Q: What does SevenNet-0+D3(BJ) (machine-learned potential) give for As2Sb2SeTe5 (Pm) (+1% biaxial strain in the (001) plane)?
A: The cell volume per atom is 28.7 Å³/atom.

Q: What does HSEsol give for GeO2 (P3121) (at 6 GPa)?
A: The theoretical band gap is 5.50 eV.
Measurements on GeO2 (amorphous) at ambient pressure find an optical gap of 5.6 eV (absorption edge, fused glass).

Q: What does r2SCAN+rVV10 give for ScB₂N₃ (C2/m, #12) (remark: doubtful: the cells may differ in a second way, such as a distortion that only some of them made, so their differences needn't come from the stated change)?
A: The conduction-band effective mass is 0.99 mₑ.

Q: What does AM05 give for SrAl₂HfO₆ (Imm2, #44) (remark: doubtful: it includes the strain energy of another functional's geometry)?
A: The ΔEf is -3.21 eV/atom.

Q: What does PET-OMat-S (machine-learned potential) give for CoNi2Cu (I-4m2)?
A: The cell volume per atom is 11.0 Å³/atom.

Task: estimate the PBE result for ordered Sn₀.₅Ge₀.₅Se₂ (P3̄m1, #164).
Answer: density of states at the Fermi level 0.162 states/eV per atom

Task: estimate the PBE result for ordered Ta₀.₂₅Nb₀.₇₅Co₃ (Pmm2, #25) (-1.2% uniaxial strain parallel to [010]).
Answer: electronic DOS in a window of about ±0.4 eV centered on the Fermi energy 1.045 states/eV per atom

Q: What does PBEsol give for ordered Hf₀.₅Zr₀.₅O₂ (I4̄m2, #119)?
A: The single-crystal elastic constant C33 is 222.8 GPa, the single-crystal elastic constant C44 is 21.37 GPa, the νH is 0.395, the speed of sound (longitudinal, polycrystalline) is 6.085 km s⁻¹, the transverse sound velocity vt of the polycrystalline aggregate is 2.536 km s⁻¹ and the Debye characteristic temperature from elastic data is 353.8 K.

Task: estimate the PET-OMat-S (machine-learned potential) result for fluorite-type nickel disilicide ([001], [110] shear strain component = +3.6%).
Answer: lowest zone-center optical phonon frequency (negative if imaginary) 280.6 cm-1

Q: What does PBE+D3(BJ) give for ordered W₀.₅Mo₀.₅Se₂ (P6̄m2, #187) (-1% equibiaxial strain in (0001))?
A: The direction-averaged hole mass mh (harmonic mean) is 0.953 mₑ, the strain-induced change in total energy is 2.994 meV atom⁻¹ and the mean in-plane stress (negative in compression) is -2.358 GPa.

Q: What does MACE-MPA-0 (machine-learned potential) give for InSbNi₂O₆ (R3, #146) (-1% equibiaxial strain in (0001))?
A: The strain-induced change in total energy is 2.337 meV atom⁻¹ and the mean in-plane stress (negative in compression) is -3.287 GPa.

Task: estimate the r2SCAN+D3(BJ) result for As5P3O12 (P1).
Answer: conduction-band effective mass 1.12 mₑ

Q: What does PBE0@PBE give for MoSeTe (P3̄m1, #164)?
A: The theoretical direct gap Eg,dir is 2.433 eV.

Task: estimate the PBEsol result for rock-salt TiN (Fm-3m).
Answer: electronic DOS in a window of about ±0.2 eV centered on the Fermi energy 0.401 states/eV per atom, average Fermi velocity 7.365 10⁵ m/s, polycrystalline shear modulus in the Voigt-Reuss-Hill approximation 201.7 GPa, Young's modulus (Voigt–Reuss–Hill average) 494.9 GPa, single-crystal elastic constant C11 644.0 GPa and single-crystal elastic constant C12 131.1 GPa
As measured, it has a shear modulus of 173 GPa (Brillouin scattering), a Young's modulus of 450 GPa (298 K), a C11 of 625 GPa (cubic) and a C12 of 165 GPa (cubic).

Task: estimate the Stillinger-Weber (force field) result for Cd₂ZnTe₃ (I4̄m2, #119) (under 2 GPa pressure).
Answer: cell volume per atom 30.7 Å³/atom

Q: What does PBEsol give for Bi₂RuVO₆ (P4/mmm, #123)?
A: The electronic DOS in a window of about ±0.2 eV centered on the Fermi energy is 0.620 states/eV per atom, the DOS spin polarization near EF is 55.85 % and the largest on-site spin moment is 0.998 Bohr magnetons.

Task: estimate the PBE result for FeInO₃ (R32, #155) (under 4 GPa pressure).
Answer: theoretical direct gap Eg,dir 1.019 eV

Q: What does PET-OMat-S (machine-learned potential) give for NiS₃ (Pmmm, #47)?
A: The polycrystalline shear modulus in the Voigt-Reuss-Hill approximation is 42.31 GPa, the Young's modulus (Voigt–Reuss–Hill average) is 112.6 GPa, the νH is 0.330, the speed of sound (longitudinal, polycrystalline) is 6.141 km s⁻¹, the transverse sound velocity vt of the polycrystalline aggregate is 3.090 km s⁻¹ and the Debye characteristic temperature from elastic data is 423.0 K.

Q: What does LDA (VWN) give for fluorite-type magnesium dihydride?
A: The theoretical band gap is 0.00 eV.

Q: What does PET-OMat-S (machine-learned potential) give for La₆AlSb (P4/mmm, #123)?
A: The single-crystal elastic constant C44 is 28.44 GPa.

Task: estimate the PBEsol result for M'-yttrium orthotantalate (P2/c, #13) (+0.5% equibiaxial strain in (100)).
Answer: first-shell Ta bond distance (max.) 2.196 Å and out-of-plane strain ε⊥ for the (100) orientation -0.340 %

Q: What does LDA give for GaYSb2 (P3m1)?
A: The direction-averaged hole mass mh (harmonic mean) is 0.197 mₑ.

Q: What does HSE06@PBE give for Cd₂ZnF₆ (Immm, #71)?
A: The theoretical direct gap Eg,dir is 5.211 eV.

Task: estimate the LAK result for Y₇GaN₈ (P3m1, #156) (fixed In₇GaN₈ cell).
Answer: theoretical direct gap Eg,dir 2.722 eV

Task: estimate the PET-OMat-S (machine-learned potential) result for PdNi₆Al (P4/mmm, #123).
Answer: ΔEf -0.19 eV/atom

Task: estimate the PBEsol result for hcp Sc (P63/mmc).
Answer: cell volume per atom 23.6 Å³/atom
When it is measured, the volume is 24.81 Å³/atom (diffraction).

Q: What does r2SCAN+rVV10 give for NbMo₃S₇Se (Pm, #6) (-3% equibiaxial strain in (001))?
A: The electronic DOS in a window of about ±0.4 eV centered on the Fermi energy is 0.307 states/eV per atom.

Q: What does SevenNet-l3i5+D3(BJ) (machine-learned potential) give for CdZnO2 (R3m) (+1% biaxial strain in the (11-20) plane, other dimensions held)?
A: The lowest zone-center optical phonon frequency (negative if imaginary) is 63.85 cm-1.

Task: estimate the PBE result for Sr₂CaMoO₆ (Fm3̄m, #225).
Answer: νH 0.374, speed of sound (longitudinal, polycrystalline) 5.790 km s⁻¹, transverse sound velocity vt of the polycrystalline aggregate 2.596 km s⁻¹ and Debye characteristic temperature from elastic data 358.7 K

Task: estimate the PBEsol result for HfZr3O8 (I-42m) (at 12 GPa).
Answer: theoretical band gap 4.02 eV

Q: What does PET-MAD-S 1.6 (machine-learned potential) give for TaNbP2 (Imm2) (-3% biaxial strain in the (010) plane)?
A: The strain-induced change in total energy is 29.04 meV atom⁻¹ and the mean in-plane stress (negative in compression) is -10.21 GPa.

Q: What does MACE-MPA-0+D3(BJ) (machine-learned potential) give for TiSn₃S₃Se₅ (P3m1, #156) (+1% equibiaxial strain in (0001))?
A: The cell volume per atom is 23.8 Å³/atom.